{"formula": "Gd2Mo4O15", "sg": "P-1", "xc": "r2SCAN meta-GGA", "remark": "the magnetic order is undecided", "magnetization M [μ_B/atom]": 0.00}
{"formula": "LiTa3O8", "sg": "C2/c", "xc": "r2SCAN+rVV10", "mass density [g cm⁻³]": 8.29, "signed distance to the hull of all other phases (positive above) [meV atom⁻¹]": -9, "E_coh per atom [eV/atom]": 7.20}
{"formula": "Na2AsS3", "sg": "C2/m, #12", "case": "start: r²SCAN", "xc": "G0W0 from r2SCAN", "smallest direct energy gap from single-shot GW with r²SCAN orbitals and eigenvalues [eV]": 4.24, "energy difference between the lowest direct and fundamental quasiparticle gaps (G₀W₀, r²SCAN starting point) [eV]": 0.30}
{"formula": "BeSiAsP", "sg": "Cc", "xc": "HSE06 hybrid DFT", "calculated lowest direct bandgap [eV]": 1.71, "bandgap calculated with spin–orbit coupling (SOC) [eV]": 1.66}
{"formula": "GaLaTe2", "sg": "P21/m, #11", "xc": "HSE06 hybrid DFT", "calculated lowest direct bandgap [eV]": 1.57, "bandgap calculated with spin–orbit coupling (SOC) [eV]": 1.44}
{"formula": "Ho2Au2In", "sg": "P4/mbm", "case": "(201) surface", "xc": "the study of adsorption in HSE06 (starting from r2SCAN's structures)", "HSE06 adsorption energy of H [eV]": -0.58, "HSE06 adsorption energy of N [eV]": -0.75, "E_ads(H) − E_ads(N) (HSE06) [eV]": 0.175}
{"formula": "(110) Ga3Ni12Hf surface", "sg": "Im-3m, #229", "xc": "r2SCAN meta-GGA", "surface energy [J/m^2]": 2.27}
{"formula": "Cr2ScLiO8", "sg": "I-4m2, #119", "xc": "r2SCAN+U", "formation energy per atom [eV/atom]": -2.23}
{"formula": "(112) Mn2LaPN surface", "sg": "Cmcm, #63", "xc": "r2SCAN meta-GGA", "remark": "on (112), nearest to Mn", "ΔE‡_diss from H2(g) (r²SCAN) [eV]": 0.05}
{"formula": "In4Te3", "sg": "Pnnm, #58", "xc": "HSE06 hybrid DFT", "calculated band gap Eg [eV]": 0.62, "observed": "band gap = 0.48 eV"}
{"formula": "La4Mg3Sn", "sg": "R-3m", "case": "(0001) surface", "xc": "r2SCAN+rVV10", "surface energy [J/m^2]": 0.99}
{"formula": "TiGd2O5", "sg": "Pnma, #62", "xc": "r2SCAN+rVV10", "formation energy per atom [eV/atom]": -3.72}